Computed values

- Rh1 Sc4 Zr1 (P4/mmm): TM atomic volume 21.7 A^3/atom
- Pd6CuAu2Zn3 (Cmmm), at 10 GPa: vdW-DF2 atomic volume 15.5 A^3/atom
- WO2 (tungsten(IV) oxide) (Fm-3m): GGA-PBEsol atomic volume 9.8 A^3/atom [experimental value: WO2 (P21/c): volume 11.09 Å³/atom (diffraction)]
- Cu3 Ir1 Mg2 (R-3m): DFT-LDA atomic volume 13.9 A^3/atom
- Cd1 Pb6 Te7 (I4/mmm): PET-OMAD-S (machine-learned potential) atomic volume 32.6 A^3/atom
- Ge3 Pd8 Si1 (I4mm): HISS atomic volume 15.0 A^3/atom
- M'-lutetium orthotantalate (P2/c), +1.2% (100) biaxial strain: PET-OMat-S (machine-learned potential) atomic volume 12.7 A^3/atom [experimental value: unstrained LuTaO4 (P2/c): volume 11.92 Å³/atom (diffraction)]
- Br1 Cl1 I1 Y1 (C2): PET-OMat-S+D3(BJ) (machine-learned potential) atomic volume 36.6 A^3/atom
- Mg3Pt2ZnGa3 (P-62m): GGA-PBEsol atomic volume 16.1 A^3/atom
- Cl5 In1 K2 (C2): PET-MAD-S 1.6 (machine-learned potential) atomic volume 34.6 A^3/atom
- K1 Mg1 Rb1 Se4 Zn2 (Cm): SevenNet-l3i5 (machine-learned potential) atomic volume 26.9 A^3/atom
- Al1 In3 S6 (Cm), at p = 4 GPa: PET-OMat-S+D3(BJ) (machine-learned potential) (remark: doubtful) atomic volume 20.4 A^3/atom
- BeS (P42/mnm): GGA-PBEsol atomic volume 14.9 A^3/atom
- Mo4 W5 (I4/mmm), -1% (100) biaxial strain: EAM (force field) atomic volume 15.6 A^3/atom
- Y3Ag2Al (P4/mmm): SevenNet-0 (machine-learned potential) atomic volume 24.2 A^3/atom
- N3SO2F (sulfuryl azide fluoride) (Cc), at p = 1.5 GPa: DFT-LDA atomic volume 12.0 A^3/atom
- SnC (tin monocarbide) (R3m): r²SCAN+rVV10 atomic volume 16.0 A^3/atom
- TaMo2 (P4/mmm): GGA-PBEsol atomic volume 16.0 A^3/atom
- Al1 Cd1 La1 Y1 (F-43m): DFT-LDA atomic volume 25.2 A^3/atom
- In9 Mo2 Nb1 (Fmmm): PET-OMat-S (machine-learned potential) atomic volume 20.9 A^3/atom
- Fe1 Ir7 (Fm-3m): SevenNet-l3i5 (machine-learned potential) (remark: not the ground state) atomic volume 14.2 A^3/atom
- Mg1 O4 Zn3 (P-4m2), +1% (001) biaxial strain: rigid-ion Morse (force field) atomic volume 11.8 A^3/atom
- Ca1 Cl6 Cs2 Ge1 (Fm-3m): r²SCAN atomic volume 30.8 A^3/atom
- Al2 As1 Ga2 N3 (P3m1), +3% (0001) biaxial strain: rMS-RPBEl atomic volume 13.9 A^3/atom